Calculated properties

Compound & Space group & Theory & Remark & Result & experimental value \\
\hline
NiFe$_7$ & Pmmm, #47 & DFT-PBEsol & - & polycrystalline longitudinal elastic wave velocity v$_l$ 5.897 km s⁻¹; shear sound speed (polycrystalline) 3.130 km s⁻¹; elastic Debye temperature θ$_D$ 468.5 K & - \\
Al$_2$SrO$_4$ & P2$_1$/m, #11 & AM05 & doubtful: it includes the strain energy of another functional's geometry & formation energy per atom -3.04 eV per atom & Al2SrO4 (P21): formation enthalpy = -2325 kJ/mol (298 K, Barin's thermochemical tables) \\